Simulation summary

When AsRb3S11Ta2 (Cc) is measured, the optical gap is 2.21 eV (powder, electronic absorption spectroscopy). DD-RSH-CAM with spin-orbit coupling gives monoclinic AsRb₃S₁₁Ta₂ (space group Cc) (on the r2SCAN+rVV10 structure) a calculated minimum direct energy gap of 3.52 eV.
In experiments on RbCl (Fm-3m), the C44 is 4.7 GPa (295 K). optB88-vdW gives rock-salt RbCl (space group Fm-3m) an elastic modulus C33 of 46.2 GPa, an elastic modulus C44 of 4.3 GPa and an elastic modulus C66 of 4.3 GPa.
revPBE+D3 predicts that CeIr2 (space group Fd-3m) has a magnetization M of 0.00 μB per atom.
Experiment gives NaSi3BO8 (P-1) a bulk modulus of 69 GPa (reedmergnerite, single crystal, high-pressure X-ray diffraction). vdW-DF3-opt2 gives NaSi3BO8 (space group P-1) a bulk modulus K of 75 GPa.
r2SCAN+rVV10 with independent particles and HSE06's gap predicts that orthorhombic diindium tritelluride (space group Imm2) (on the r2SCAN+rVV10 structure) (remark: at long wavelengths) has a refractive index of 3.01 and a n_max − n_min of 0.125.
RPBE predicts that cubic europium hexaboride (space group Pm-3m) has a m_spin(Eu) of 6.69 μ_B.
As measured, MgSiO3 (R-3) has a = 4.728, c = 13.559 Å (ilmenite type). rev-vdW-DF2 gives akimotoite (magnesium metasilicate) (space group R-3) a cell parameter a of 4.766 angstrom and a c of 13.628 angstrom.
r2SCANh predicts that orthorhombic AuCdCsS₂ (space group Cmme) (on the r2SCAN+rVV10 structure) has a calculated minimum direct energy gap of 3.38 eV.
Experiment gives Ca(OH)2 (P-3m1) a C33 of 33.6 GPa (single crystal, Brillouin scattering), a C44 of 12 GPa (single crystal, Brillouin scattering) and a C66 of 31.55 GPa (portlandite). BEEF-vdW gives Ca(OH)2 (space group P-3m1) an elastic modulus C33 of 20.8 GPa, an elastic modulus C44 of 8.0 GPa and an elastic modulus C66 of 32.6 GPa.
Measurements on LuMnO3 (P63cm) find an ordered moment of 3.7 μB (hexagonal YMnO3 type, for Mn, neutron diffraction). rVV10 gives LuMnO3 (space group P63cm) a m_spin(Mn) of 3.03 μ_B.
In the lab, Ge3NaP3 (Pmc21) shows a = 3.628, b = 8.407, c = 10.332 Å (93 K, diffraction, on the paper's own axes). r2SCAN-L gives orthorhombic Ge₃NaP₃ (space group Pmc2₁) a cell parameter a of 3.630 angstrom, a b of 8.381 angstrom and a c of 10.428 angstrom.
When ICl (P21/c) is measured, the formation enthalpy is -8.44 kcal/mol, or -0.183 eV/atom (α, 298 K). revPBE gives monoclinic iodine chloride (space group P2₁/c) (remark: it relaxed far from the starting structure) an E_form of -0.17 eV/atom.
In the lab, Cu2O(SO4) (C2/m) shows a = 9.37, b = 6.319, c = 7.639 Å (on the paper's own axes). PBE0 predicts that dolerophanite (copper(II) oxysulfate) has a cell parameter a of 9.441 angstrom, a b of 6.348 angstrom, a c of 7.787 angstrom and an angle β between lattice vectors a and c of 123.39 degrees.
RPBE gives W5B21 (space group P63/m) a G_iso of 236 GPa, a polycrystalline Young's modulus E of 550 GPa and an isotropic transverse contraction ratio of 0.165.
As measured, Rb2CO3 (P21/c) has a volume of 17.97 Å³/atom (diffraction). BEEF-vdW predicts that monoclinic dirubidium carbonate (space group P2₁/c) has a volume per atom of 19.4 Å^3/atom.
HSE06+D3 gives η-Ni₃Ti an elastic modulus C33 of 446 GPa, an elastic modulus C44 of 105 GPa and an elastic modulus C66 of 132 GPa.
Measurements on BaZrO3 (Pm-3m) find an electronic permittivity of 4. DFT-r2SCAN gives cubic BZO (on the r2SCAN+rVV10 structure) a high-frequency relative permittivity of 4.48.
In experiments on CsErTe3Zn (Cmcm), the volume is 35.01 Å³/atom (153 K, diffraction). BLYP gives orthorhombic CsErTe₃Zn (space group Cmcm) a volume per atom of 40.4 Å^3/atom.
When BaO (Fm-3m) is measured, the formation enthalpy is -548 kJ/mol, or -2.84 eV/atom (quoted experimental value). RPBE predicts that B1 barium monoxide has an E_form of -2.36 eV/atom.
PBE0 gives tetragonal Ba₃S₇Zr₂ (space group P4₂/mnm) an E_form of -2.12 eV/atom.
vdW-DF2 gives monoclinic dithallium telluride (space group C2/c) (remark: it relaxed far from the starting structure) a cell parameter a of 17.091 angstrom, a b of 9.643 angstrom, a c of 33.251 angstrom and an angle β between lattice vectors a and c of 100.37 degrees.
Measurements on PtS (P42/mmc) find a formation enthalpy of -81.6 kJ/mol, or -0.423 eV/atom (cooperite). vdW-DF-cx predicts that tetragonal platinum monosulfide has an E_form of -0.41 eV/atom.
Measurements on ScPt3 (Pm-3m) find a formation enthalpy of -380 kJ/mol. revPBE+D3 gives L12 ScPt3 (space group Pm-3m) an E_form of -1.09 eV/atom.
r2SCAN+D4 gives AlC₃Ta₄ MAX phase (remark: the same as without the splitting, since it is a metal in r²SCAN+D4) an ω_max(Γ) with LO-TO splitting of 718 1/cm.
optB88-vdW predicts that wurtzite-derived zinc silicon nitride has a volume per atom of 10.5 Å^3/atom.
DFT-HSE06 predicts that tetragonal terbium tetraboride (space group P4/mbm) has an E_form of -0.65 eV/atom.
Measurements on Cs2CrO4 (Pnma) find a formation enthalpy of -341.57 kcal/mol (298 K). DFT-r2SCAN gives Cs2CrO4 (space group Pnma) an E_form of -2.17 eV/atom.
Experiment gives PtTi (Pmma) a = 4.59 Å (powder, X-ray diffraction, on the paper's own axes). DFT-PBEsol gives B19 PtTi (space group Pmma) a cell parameter a of 4.572 angstrom.
In experiments on ZrCl2 (R3m), a = 3.38 Å (3-layer polytype). MS2 gives 3R-ZrCl2 (space group R3m) a cell parameter a of 3.390 angstrom and a c of 20.929 angstrom.
Measurements on UO2 (Fm-3m) find a volume of 13.63 Å³/atom (diffraction). r2SCAN0 predicts that cubic uranium(IV) oxide (space group Fm-3m) has a volume per atom of 13.6 Å^3/atom.
In the lab, PbF2 (Fm-3m) shows a formation enthalpy of -676.13 kJ/mol, or -2.3359 eV/atom (beta). revTPSS predicts that PbF2 (space group Fm-3m) has an E_form of -2.28 eV/atom.
Measurements on BeAl2O4 (Pnma) find a = 9.396, b = 5.471, c = 4.424 Å (298 K, diffraction, on the paper's own axes). HSEsol predicts that orthorhombic beryllium aluminum oxide (space group Pnma) has a cell parameter a of 9.338 angstrom, a b of 5.437 angstrom and a c of 4.396 angstrom.